First-principles data

MgB2C6 in F222
functional: r2SCAN
volume per atom: 9.8 Å3/atom

Fe₃CoB₃ (iron cobalt boride) in I-4m2
functional: r2SCAN
E_form: -0.11 eV/atom

disilver sulfide (Ag₂S) in Cmcm, (0 1 0) slab
functional: r2SCAN
ionisation energy: 6.16 eV

Zn2FeScO5 in P2/m
functional: r²SCAN+U
largest atom-resolved magnetic moment: 3.80 Bohr magnetons
volume magnetization μ0M: 0.00 T
lowest energy among non-FM spin configurations, referenced to FM: -135 meV per magnetic atom

V₃Sb₂ (vanadium antimonide) in Pna2₁
functional: r²SCAN+rVV10
net spin moment: 0.00 μB/atom

CaPd5C3 in P-3
functional: the learned potential PET-OMATPES, at its own relaxed structure and not DFT's
V0 (MLIP-relaxed structure): 13.91 Å3/atom
ML-potential energy of formation for structures optimised with the same potential: -0.190 eV/atom
formation energy with respect to competing phases, with relaxations and energies from the same ML interatomic potential: 64 meV per atom

RbBa₅Nb₂Te₁₀ (rubidium barium niobium telluride) in I422
functional: r2SCAN
E_form: -1.38 eV/atom

HfMn3Co4 in Im-3m
functional: r2SCAN
largest atom-resolved magnetic moment: 3.28 Bohr magnetons
volume magnetization μ0M: 1.55 T
absolute DOS spin polarization at EF: 71 %
lowest energy among non-FM spin configurations, referenced to FM: 96 meV per magnetic atom

ordered Mg₃Sb₀.₅As₁.₅ in Ia-3, (1 1 1) slab
functional: r2SCAN
ionisation energy: 4.53 eV

wurtzite BeTe in P63mc
functional: r2SCAN
E_form: -0.46 eV/atom

W₂Ge (tungsten germanide) in P4/nmm
functional: r2SCAN
ρ_calc: 15.80 g/cm^3
energy above the convex hull of competing phases: 77 meV per atom
atomization energy per atom: 6.53 eV/atom
DOS at EF: 0.22 per eV per atom

Hf₂Nb₂Mn₆GaAl in R3m, (01-12) slab
functional: r2SCAN
surface energy per unit area: 2.08 J m⁻²

Bi2FeO6 in P-3
functional: r²SCAN+U
volume per atom: 13.1 Å3/atom

Na₂HgZnBr₄ (sodium mercury zinc bromide) in I-42m
functional: HSE06
computed energy band gap: 3.63 eV

ScFePt₂ intermetallic in I4/mmm
functional: r2SCAN
ρ_calc: 13.14 g/cm^3
energy above the convex hull of competing phases: 107 meV per atom
atomization energy per atom: 5.82 eV/atom
DOS at EF: 0.43 per eV per atom

K3TlSc2S6 in C2/m
functional: HSE06
E_form: -1.49 eV/atom

MoSiO5 in P21/c
functional: r²SCAN+rVV10
computed minimum vertical gap between the valence and conduction bands: 2.76 eV

AgGeIO₆ in P312
functional: r²SCAN+rVV10
net spin moment: 0.00 μB/atom

TiRuO₄ (titanium ruthenium oxide) in P2₁/c
functional: r2SCAN
ρ_calc: 5.63 g/cm^3
energy above the convex hull of competing phases: 14 meV per atom
atomization energy per atom: 5.97 eV/atom
DOS at EF: 0.21 per eV per atom

Mn2VS3 in Immm
functional: r²SCAN+rVV10
volume per atom: 16.6 Å3/atom

WB₆ (tungsten boride) in P6₃/m
functional: r2SCAN
ρ_calc: 7.44 g/cm^3
energy above the convex hull of competing phases: 85 meV per atom
atomization energy per atom: 6.54 eV/atom
DOS at EF: 0.14 per eV per atom

KAg₅Te₂Se in P4₂/mnm
functional: r²SCAN+rVV10
shear modulus G: 13.1 GPa
elastic modulus (E): 35.2 GPa

Dy₂ScGe₂ (dysprosium scandium germanide) in P4/mbm
functional: r2SCAN
ρ_calc: 7.55 g/cm^3
energy above the convex hull of competing phases: 28 meV per atom
DOS at EF: 0.60 per eV per atom

Na₇GaCr₁₀O₂₀ (sodium gallium chromium oxide) in R3m
functional: r²SCAN+U
net spin moment: 0.00 μB/atom

Th3P4-type Th₃As₄, no spin
functional: r²SCAN+rVV10
computed energy band gap: 0.52 eV
observed: Th3As4 (I-43d): band gap 0.39 eV (experimental value quoted from Schoenes et al.)

TaCO₄ in P4₂/mnm
functional: r2SCAN
net spin moment: 0.00 μB/atom

La₂PdSiO₆ in P1
functional: r2SCAN
net spin moment: 0.00 μB/atom

Ti₂Mn₃CoGa₂ intermetallic in Pn-3m, (1 1 1) slab
functional: r2SCAN
surface energy per unit area: 2.00 J m⁻²

Mn3GaH in P4mm
functional: r2SCAN
volume per atom: 11.2 Å3/atom

YBiIrSe₅ (yttrium bismuth iridium selenide) in P2₁/m
functional: r²SCAN+rVV10
volume per atom: 25.6 Å3/atom

Sr3CoNbN4 in P21/c
functional: r2SCAN
computed energy band gap: 1.29 eV

CuBe₄O₅ (copper beryllium oxide) in Ama2
functional: r²SCAN+U
shear modulus G: 111 GPa
elastic modulus (E): 285 GPa